First-principles data

| crystal | symmetry | case | functional | result | expt. |
|---|---|---|---|---|---|
| ordered Si0.5Ge0.25Sn0.25 | P-4m2 | -2% biaxial strain in the (001) plane | PBEsol | elastic constant C44 55.69 GPa; energy relative to the unstrained cell 7.645 meV/atom; mean in-plane stress, positive in tension -2.610 GPa; Poisson's ratio (Hill average) 0.251; longitudinal speed of sound in a polycrystal 5.633 km/s; transverse speed of sound in a polycrystal 3.248 km/s | - |
| HgBa | Pm-3m | - | PBEsol | elastic constant C44 19.01 GPa; Poisson's ratio (Hill average) 0.259; longitudinal speed of sound in a polycrystal 2.489 km/s; transverse speed of sound in a polycrystal 1.419 km/s; elastic Debye temperature 144.8 K | - |
| GaY3N4 | P-4m2 | - | PET-OMAD-S (machine-learned potential) | elastic constant C44 45.83 GPa; Poisson's ratio (Hill average) 0.385; longitudinal speed of sound in a polycrystal 5.616 km/s; transverse speed of sound in a polycrystal 2.428 km/s; elastic Debye temperature 324.1 K | - |
| RuHfN | P3m1 | - | MACE-MPA-0 (machine-learned potential) | elastic constant C44 39.57 GPa; Poisson's ratio (Hill average) 0.350; longitudinal speed of sound in a polycrystal 4.106 km/s; transverse speed of sound in a polycrystal 1.974 km/s; elastic Debye temperature 279.1 K | - |
| Mo3Nb | P4/mmm | - | PET-MAD-S 1.6 (machine-learned potential) | elastic constant C44 67.51 GPa; Poisson's ratio (Hill average) 0.294; longitudinal speed of sound in a polycrystal 5.217 km/s; transverse speed of sound in a polycrystal 2.820 km/s; elastic Debye temperature 370.2 K | - |
| β-PbLi | - | - | PBEsol | elastic constant C44 17.27 GPa; Poisson's ratio (Hill average) 0.324; longitudinal speed of sound in a polycrystal 2.596 km/s; transverse speed of sound in a polycrystal 1.324 km/s; elastic Debye temperature 158.5 K | - |
| TiSiSe | P4/nmm | - | PET-OMAD-S (machine-learned potential) | elastic constant C44 86.18 GPa; Poisson's ratio (Hill average) 0.227; longitudinal speed of sound in a polycrystal 6.375 km/s; transverse speed of sound in a polycrystal 3.791 km/s; elastic Debye temperature 498.9 K | - |
| ordered Cd0.25Zn0.75O | P-43m | - | PBE+D3(BJ) | elastic constant C44 49.52 GPa; Poisson's ratio (Hill average) 0.408; longitudinal speed of sound in a polycrystal 5.710 km/s; transverse speed of sound in a polycrystal 2.245 km/s; elastic Debye temperature 322.7 K | - |
| ZnSe | - | - | PBEsol | elastic constant C44 39.61 GPa; Poisson's ratio (Hill average) 0.308; longitudinal speed of sound in a polycrystal 4.407 km/s; transverse speed of sound in a polycrystal 2.321 km/s; elastic Debye temperature 274.1 K | C44 40.6 GPa (zinc blende), Poisson's ratio 0.28 (zinc blende), longitudinal speed of sound 4.37 km/s, transverse speed of sound 2.46 km/s, Debye temperature 271.7 K (calorimetric, extrapolated to 0 K) |
| MoTa3 | P4/mmm | - | CHGNet 0.3.0 (machine-learned potential) | elastic constant C44 27.94 GPa; Poisson's ratio (Hill average) 0.434; longitudinal speed of sound in a polycrystal 3.908 km/s; transverse speed of sound in a polycrystal 1.330 km/s; elastic Debye temperature 173.1 K | - |
| Al2GaSbP2 | P3m1 | - | PBEsol | elastic constant C44 33.17 GPa; Poisson's ratio (Hill average) 0.274; Vickers hardness (empirical estimate) 5.568 GPa; longitudinal speed of sound in a polycrystal 5.667 km/s; transverse speed of sound in a polycrystal 3.162 km/s; elastic Debye temperature 368.2 K | - |
| AlB2P2As | I-4m2 | - | PET-OMAD-S (machine-learned potential) | elastic constant C44 86.67 GPa; Poisson's ratio (Hill average) 0.250; Vickers hardness (empirical estimate) 10.94 GPa; longitudinal speed of sound in a polycrystal 7.953 km/s; transverse speed of sound in a polycrystal 4.593 km/s; elastic Debye temperature 616.3 K | - |
| YRu2Si2 | I4/mmm | - | PET-OMAD-S (machine-learned potential) | elastic constant C44 69.35 GPa; Poisson's ratio (Hill average) 0.290; longitudinal speed of sound in a polycrystal 5.861 km/s; transverse speed of sound in a polycrystal 3.189 km/s; elastic Debye temperature 418.4 K | - |
| AlGaBP3 | P3m1 | - | PET-OMAD-S (machine-learned potential) | elastic constant C44 48.51 GPa; Poisson's ratio (Hill average) 0.265; Vickers hardness (empirical estimate) 8.168 GPa; longitudinal speed of sound in a polycrystal 7.254 km/s; transverse speed of sound in a polycrystal 4.100 km/s; elastic Debye temperature 525.5 K | - |
| W2Ta | I4/mmm | - | PET-OMAD-S (machine-learned potential) | elastic constant C44 99.24 GPa; Poisson's ratio (Hill average) 0.332; longitudinal speed of sound in a polycrystal 4.497 km/s; transverse speed of sound in a polycrystal 2.254 km/s; elastic Debye temperature 296.9 K | - |
| B2 AlCo | Pm-3m | - | PBEsol | elastic constant C44 155.1 GPa; Poisson's ratio (Hill average) 0.246; longitudinal speed of sound in a polycrystal 7.481 km/s; transverse speed of sound in a polycrystal 4.343 km/s; elastic Debye temperature 641.0 K | Debye temperature 630 K (calorimetric, adiabatic low-temperature calorimetry) |
| Zn2HgS2Te | P3m1 | - | PET-OMAD-S (machine-learned potential) | elastic constant C44 18.41 GPa; Poisson's ratio (Hill average) 0.341; longitudinal speed of sound in a polycrystal 3.802 km/s; transverse speed of sound in a polycrystal 1.866 km/s; elastic Debye temperature 216.1 K | - |
| Al3PAs2 | I-4m2 | - | PET-OMAD-S (machine-learned potential) | elastic constant C44 49.10 GPa; Poisson's ratio (Hill average) 0.279; Vickers hardness (empirical estimate) 5.656 GPa; longitudinal speed of sound in a polycrystal 6.093 km/s; transverse speed of sound in a polycrystal 3.375 km/s; elastic Debye temperature 399.3 K | - |
| Sn3Ag | P-6m2 | - | PET-OMat-S (machine-learned potential) | elastic constant C44 10.75 GPa; Poisson's ratio (Hill average) 0.388; longitudinal speed of sound in a polycrystal 2.987 km/s; transverse speed of sound in a polycrystal 1.278 km/s; elastic Debye temperature 146.4 K | - |
| Ru2AgNi | I4/mmm | - | PET-OMat-S (machine-learned potential) | elastic constant C44 85.21 GPa; Poisson's ratio (Hill average) 0.367; longitudinal speed of sound in a polycrystal 5.104 km/s; transverse speed of sound in a polycrystal 2.337 km/s; elastic Debye temperature 325.9 K | - |
| Pt | - | - | PBEsol | elastic constant C44 80.59 GPa; Poisson's ratio (Hill average) 0.392; longitudinal speed of sound in a polycrystal 4.212 km/s; transverse speed of sound in a polycrystal 1.777 km/s; elastic Debye temperature 242.7 K | C44 76.5 GPa (fcc), Poisson's ratio 0.38 (polycrystal, 295 K), longitudinal speed of sound 3.96 km/s (298 K), transverse speed of sound 1730 m/s (293 K), Debye temperature 230 K (moderate-temperature value) |
| 2H-LiNbS2 | P63/mmc | - | PET-OMAD-S (machine-learned potential) | elastic constant C44 47.05 GPa; Poisson's ratio (Hill average) 0.229; longitudinal speed of sound in a polycrystal 5.848 km/s; transverse speed of sound in a polycrystal 3.468 km/s; elastic Debye temperature 459.9 K | - |
| CuAu-ordered GaAs0.5Sb0.5 | P-4m2 | - | PET-OMAD-S (machine-learned potential) | elastic constant C44 43.40 GPa; Poisson's ratio (Hill average) 0.247; Vickers hardness (empirical estimate) 4.941 GPa; longitudinal speed of sound in a polycrystal 4.221 km/s; transverse speed of sound in a polycrystal 2.447 km/s; elastic Debye temperature 274.6 K | - |
| calcite (CaCO3) | - | - | PBEsol | elastic constant C44 34.71 GPa; Poisson's ratio (Hill average) 0.323; longitudinal speed of sound in a polycrystal 6.764 km/s; transverse speed of sound in a polycrystal 3.458 km/s; elastic Debye temperature 501.1 K | C44 32.7 GPa (calcite, single crystal, 298 K), Poisson's ratio 0.317 (calcite), longitudinal speed of sound 6.34 km/s (calcite), transverse speed of sound 3.27 km/s (calcite), Debye temperature 494.5 K (calcite, single crystal, 298 K, from elastic constants, Hill average from single-crystal elastic constants, ultrasonic pulse) |
| IrRu | P4/mmm | - | PET-OMAD-S (machine-learned potential) | elastic constant C44 286.2 GPa; Poisson's ratio (Hill average) 0.203; longitudinal speed of sound in a polycrystal 6.205 km/s; transverse speed of sound in a polycrystal 3.787 km/s; elastic Debye temperature 520.5 K | - |
| HfTa2C3 | I4/mmm | - | MACE-MPA-0 (machine-learned potential) | elastic constant C44 206.8 GPa; Poisson's ratio (Hill average) 0.225; longitudinal speed of sound in a polycrystal 6.872 km/s; transverse speed of sound in a polycrystal 4.093 km/s; elastic Debye temperature 596.4 K | - |
| Ta2NbC3 | I4/mmm | - | PET-OMat-S (machine-learned potential) | elastic constant C44 138.4 GPa; Poisson's ratio (Hill average) 0.258; longitudinal speed of sound in a polycrystal 6.688 km/s; transverse speed of sound in a polycrystal 3.819 km/s; elastic Debye temperature 563.1 K | - |
| B2 YMg | Pm-3m | - | r2SCAN | elastic constant C44 45.42 GPa; Drude plasma energy (mean over directions) 4.189 eV; resistivity times mean free path, ρλ (mean over directions) 11.65 10⁻¹⁶ Ω m²; Poisson's ratio (Hill average) 0.243 | C44 39 GPa |
| Al2InP2As | I-4m2 | - | PET-OMAD-S (machine-learned potential) | elastic constant C44 44.87 GPa; Poisson's ratio (Hill average) 0.293; Vickers hardness (empirical estimate) 5.196 GPa; longitudinal speed of sound in a polycrystal 5.624 km/s; transverse speed of sound in a polycrystal 3.045 km/s; elastic Debye temperature 356.8 K | - |
| ordered Mg0.75Hg0.25Se | P-43m | - | PBEsol | elastic constant C44 21.56 GPa; Poisson's ratio (Hill average) 0.363; longitudinal speed of sound in a polycrystal 3.861 km/s; transverse speed of sound in a polycrystal 1.792 km/s; elastic Debye temperature 200.8 K | - |
| α-cristobalite SiO2 | P41212 | at 1.5 GPa | PET-OMAD-S (machine-learned potential) | elastic constant C44 65.60 GPa; Poisson's ratio (Hill average) -0.098; longitudinal speed of sound in a polycrystal 5.164 km/s; transverse speed of sound in a polycrystal 3.811 km/s; elastic Debye temperature 514.9 K | SiO2 (P43212) at ambient pressure: C44 67.2 GPa (Brillouin scattering); SiO2 (alpha cristobalite, P41212) at ambient pressure: Poisson's ratio -0.169; SiO2 (amorphous) at ambient pressure: transverse speed of sound 3764 m/s (293 K); SiO2 (quartz, P3121) at ambient pressure: longitudinal speed of sound 5.73 km/s (natural quartz); SiO2 (α-cristobalite, P41212) at ambient pressure: Debye temperature 475 K (calorimetric, low-temperature limit, approximate) |
| In3P2As | P3m1 | - | PET-OMAD-S (machine-learned potential) | elastic constant C44 25.28 GPa; Poisson's ratio (Hill average) 0.293; Vickers hardness (empirical estimate) 4.433 GPa; longitudinal speed of sound in a polycrystal 4.454 km/s; transverse speed of sound in a polycrystal 2.409 km/s; elastic Debye temperature 269.0 K | - |